{"compound": "rock-salt SnSe", "space_group": "Fm-3m", "method": "MS2", "atomic volume [A^3/atom]": 26, "experiment": "volume 27.27 Å³/atom (diffraction)"}
{"compound": "Ga2Al3P2As3", "space_group": "Cm", "method": "GFN1-xTB (tight binding)", "atomic volume [A^3/atom]": 22}
{"compound": "Mg2MnB6", "space_group": "C2/m", "method": "GGA-PBE", "atomic volume [A^3/atom]": 9}
{"compound": "Al2InGa3N6", "space_group": "C2/m", "method": "PET-OMat-S (machine-learned potential)", "atomic volume [A^3/atom]": 10}
{"compound": "Ge2SiN4", "space_group": "R3m", "method": "GGA-PBEsol", "atomic volume [A^3/atom]": 9}
{"compound": "Sn3SSe5", "space_group": "P31m", "method": "rev-vdW-DF2", "atomic volume [A^3/atom]": 26}
{"compound": "SiGe3", "space_group": "P-4m2", "method": "GGA-PBE", "atomic volume [A^3/atom]": 23}
{"compound": "rhombohedral bismuth selenide", "method": "MACE-MPA-0+D3(BJ) (machine-learned potential)", "atomic volume [A^3/atom]": 28, "experiment": "volume 28.38 Å³/atom (diffraction)"}
{"compound": "In3Al2N5", "space_group": "Cm", "method": "vdW-DF-C09", "atomic volume [A^3/atom]": 14}
{"compound": "Mg4SnSi3N8", "space_group": "R3m", "method": "PET-OMAD-S (machine-learned potential)", "atomic volume [A^3/atom]": 12}
{"compound": "HfSn2S6", "space_group": "C2/m", "method": "PBE+D3(BJ)", "atomic volume [A^3/atom]": 22}
{"compound": "iridium", "method": "LDA", "atomic volume [A^3/atom]": 14, "experiment": "volume 14.15 Å³/atom (diffraction)"}
{"compound": "Be3LaYAs4", "space_group": "P-6m2", "method": "MACE-MPA-0 (machine-learned potential)", "atomic volume [A^3/atom]": 23}
{"compound": "HfWO5", "space_group": "Pmc21", "method": "MACE-MPA-0 (machine-learned potential)", "atomic volume [A^3/atom]": 18}
{"compound": "chalcopyrite copper gallium sulfide", "method": "GGA-PBEsol", "atomic volume [A^3/atom]": 18, "experiment": "volume 18.72 Å³/atom (diffraction)"}
{"compound": "tin antimonide", "space_group": "I-4m2", "method": "GGA-PBE", "atomic volume [A^3/atom]": 30, "experiment": "SnSb (Fm-3m): volume 28.79 Å³/atom (diffraction)"}